TiTaRuCu in P4mm | PET-OMat-S (machine-learned potential) | Hill shear modulus 70.59 GPa | polycrystalline Young's modulus (Hill) 188.3 GPa | elastic stiffness constant C11 288.6 GPa | elastic stiffness constant C12 135.3 GPa | elastic stiffness constant C13 154.0 GPa | elastic stiffness constant C33 238.2 GPa
hexagonal Al1 Au1 S2 in P63/mmc | SevenNet-0 (machine-learned potential) | Hill shear modulus 25.15 GPa | polycrystalline Young's modulus (Hill) 66.17 GPa | elastic stiffness constant C11 86.55 GPa | elastic stiffness constant C12 22.59 GPa | elastic stiffness constant C13 33.27 GPa | elastic stiffness constant C33 249.4 GPa
SnSi2Ge3 in P3m1 | PET-OMat-S (machine-learned potential) | Hill shear modulus 38.86 GPa | polycrystalline Young's modulus (Hill) 95.63 GPa | elastic stiffness constant C11 113.8 GPa | elastic stiffness constant C12 31.99 GPa | elastic stiffness constant C13 28.07 GPa | elastic stiffness constant C33 129.1 GPa
w-InN | PBE+D3(BJ) (remark: doubtful) | Hill shear modulus 50.19 GPa | polycrystalline Young's modulus (Hill) 133.2 GPa | elastic stiffness constant C11 201.6 GPa | elastic stiffness constant C12 102.3 GPa | elastic stiffness constant C13 83.66 GPa | elastic stiffness constant C33 212.1 GPa [expt.: C12 104 GPa (298 K); InN (P63mc): C11 225 GPa (film, grazing-incidence inelastic x-ray scattering), C13 108 GPa (film, grazing-incidence inelastic x-ray scattering), C33 265 GPa (film, grazing-incidence inelastic x-ray scattering)]